Calculated properties

Within r2SCAN meta-GGA, monoclinic Cd2F8Rh (C2/m, monoclinic) is found to have a magnetisation of 0.081 T.
trigonal CaCl6NaPu (P-31c, trigonal) was studied in r2SCAN+rVV10, where its magnetisation equals 0.23 T.
Within r2SCAN meta-GGA, PuNi3-type Ni3Y is found to have a magnetisation of 0.14 T and a spin polarisation at Fermi level of -36 %. As measured, it has a saturation moment per atom of 0.03 μB (magnetic measurement).
trigonal BaF6MnZn (P312, trigonal) was studied in r2SCAN+U, where its magnetisation equals 0.40 T.
Within r2SCAN+U, rhombohedral F12K2Ni3Tl (R-3m, rhombohedral) is found to have a magnetisation of 0.22 T and a spin polarisation at Fermi level of 100 %.
hexagonal Eu3O3S4V2 (P6_3, hexagonal) was studied in r2SCAN meta-GGA, where its magnetisation equals 0.35 T and its spin polarisation at Fermi level equals 33 %.
Within r2SCAN meta-GGA, orthorhombic Ga3Ir3Ni (Cmmm, orthorhombic) is found to have a magnetisation of 0.092 T and a spin polarisation at Fermi level of -35 %.
Within r2SCAN meta-GGA, Co3Pt (Pm-3m) is found to have a magnetisation of 1.52 T and a spin polarisation at Fermi level of -67 %. When Co3Pt (phase not stated) is measured, the saturation magnetisation is 1.382 T (chemically ordered).
Within r2SCAN+rVV10, monoclinic MnSe4Te (P2/m, monoclinic) is found to have a magnetisation of 0.24 T and a spin polarisation at Fermi level of 85 %.
K3Ac2CdO6 (C2/m) was studied in r2SCAN meta-GGA, where its magnetisation equals 0.053 T and its spin polarisation at Fermi level equals -100 %.
Within r2SCAN meta-GGA, Gd2Co7-type La2Ni7 is found to have a magnetisation of 0.12 T and a spin polarisation at Fermi level of -42 %. In the lab, La2Ni7 (P63/mmc) shows a saturation moment per atom of 0.06778 μB (polycrystal, in a saturating field, 5 K, magnetisation to 9 T).
Within r2SCAN+rVV10, monoclinic Br6CdCsRu (C2, monoclinic) is found to have a magnetisation of 0.036 T.
Within r2SCAN+rVV10, orthorhombic BiLa3Rh (Cmcm, orthorhombic) is found to have a magnetisation of 0.047 T and a spin polarisation at Fermi level of 18 %.
monoclinic Nb5Te8 (C2/m, monoclinic) was studied in r2SCAN+rVV10, where its magnetisation equals 0.057 T and its spin polarisation at Fermi level equals 39 %.
Within r2SCAN meta-GGA, tetragonal Al3Y5 (I4/mcm, tetragonal) is found to have a magnetisation of 0.059 T and a spin polarisation at Fermi level of 10 %.
Within r2SCAN meta-GGA, orthorhombic Ba8InSn2 (Immm, orthorhombic) is found to have a magnetisation of 0.060 T and a spin polarisation at Fermi level of 28 %.